Simulation summary

Compound  Space group  Case  Theory  Remark  Result  experiment
L10 FePt  P4/mmm  -  r2SCANh  -  energy of formation -0.43 eV/atom  formation enthalpy -45.9 kJ/mol (give or take 0.02)
matlockite-type barium fluorochloride  -  -  MS2  -  isotropic shear modulus 20.0 GPa; isotropic Young's modulus 52.3 GPa; isotropic Poisson's ratio 0.309; elastic constant C11 74.6 GPa; elastic constant C12 26.2 GPa; elastic constant C13 36.6 GPa  C11 71.9 GPa (sound velocities), C12 28.2 GPa (sound velocities), C13 31.9 GPa (sound velocities)
orthorhombic calcium chloride  Pnnm  -  vdW-DF-cx  -  energy of formation -2.59 eV/atom  formation enthalpy -187 kcal/mol, or -2.7 eV/atom (298 K)
carbon (C)  Fd-3m  -  BEEF-vdW  -  lattice constant a 3.570 Å  a = 3.57 Å (diamond)
GdPdBi  F-43m  -  rVV10  -  lattice constant a 6.830 Å  a = 6.691 Å (300 K, powder X-ray diffraction)
C15 LuRh2  Fd-3m  -  DFT-PBE  -  lattice constant a 7.474 Å  a = 7.412 Å (C15 Cu2Mg type)
L12 trinickel aluminide  -  -  B3LYP  -  lattice constant a 3.575 Å  a = 3.566 Å (L1_2)
rock-salt sodium chloride  -  -  DFT (r2SCAN)  -  energy of formation -2.10 eV/atom  formation enthalpy -411.15 kJ/mol, or -2.1307 eV/atom (halite, 298 K)
perovskite cesium calcium chloride  -  using the r2SCAN-rVV10 relaxed structure  G0W0 and the Bethe-Salpeter equation, for the lowest exciton, which may be dark or indirect  estimated for the indirect exciton, with the direct one at 7.95 eV  calculated optical gap 7.74 eV  -
B4C  Cm  -  r2SCAN-L  -  energy of formation -0.12 eV/atom  B4C (R-3m): formation enthalpy -71 kJ/mol (298 K)
beta-gallium(II) sulfide  -  -  DFT-PBEsol  of the electrons alone, at long wavelengths  refractive index 2.49; birefringence 0.433  refractive index 2.715 (at 633 nm)
pretulite (scandium phosphate)  -  -  revPBE  -  energy of formation -2.70 eV/atom  -
barium (Ba)  Im-3m  -  LAK  -  bulk modulus 9 GPa  bulk modulus 10.3 GPa (bcc, 298 K, annealed)
Na2ZnGe2S6  Cc  geometry: r2SCAN  QSGW with the vertex  -  calculated least direct gap 4.50 eV  band gap 3.25 eV
K2CuNbS4  Fddd  -  rev-vdW-DF2  -  calculated least direct gap 2.15 eV  -
monoclinic chromium(III) chloride  -  at the r2SCAN+U+rVV10 geometry  PBEsol with its own U and V  -  spin moment of Cr 2.89 μB  CrCl3 (R-3): ordered moment 2.86 μB (single crystal, for Cr, 5.5 K, single-crystal neutron diffraction)
chalcopyrite-type zinc germanium phosphide  -  geometry: r2SCAN  DD-RSH-CAM with spin-orbit coupling  -  calculated least direct gap 2.02 eV  smallest direct gap 2.34 eV (chalcopyrite, 298 K, at Gamma)
delta-MoN  P63mc  -  optB86b-vdW  -  volume 10.0 Å³/atom  volume 10.01 Å³/atom (diffraction)
Fe2P-type Pt2Ge  P-62m  -  vdW-DF2  -  volume 18.0 Å³/atom  -
cyanospinel potassium tetracyanocadmate  -  -  revPBE+D3  -  lattice constant a 13.046 Å  a = 12.87 Å (H1_1 (spinel type), diffraction)
perovskite YTiO3  Pnma  -  DFT (LDA)  -  volume 10.9 Å³/atom  volume 11.55 Å³/atom (293 K, diffraction)
defect chalcopyrite mercury thiogallate  -  geometry: r2SCAN  an optimally tuned hybrid with spin-orbit coupling  -  calculated band gap 2.98 eV  band gap 2.84 eV (300 K, same data interpreted as direct gap, unpolarized, optical measurements)
hexagonal LaBr3  P63/m  -  r2SCAN+D3  -  volume 31.1 Å³/atom  volume 30.98 Å³/atom (diffraction)
tugarinovite (molybdenum dioxide)  -  -  vdW-DF-cx  -  lattice constant a 5.537 Å; lattice constant b 4.870 Å; lattice constant c 5.625 Å; cell angle β 120.19 degrees  a = 4.86, c = 2.79 Å (distorted rutile, rutile-type subcell of distorted structure, on the paper's own axes)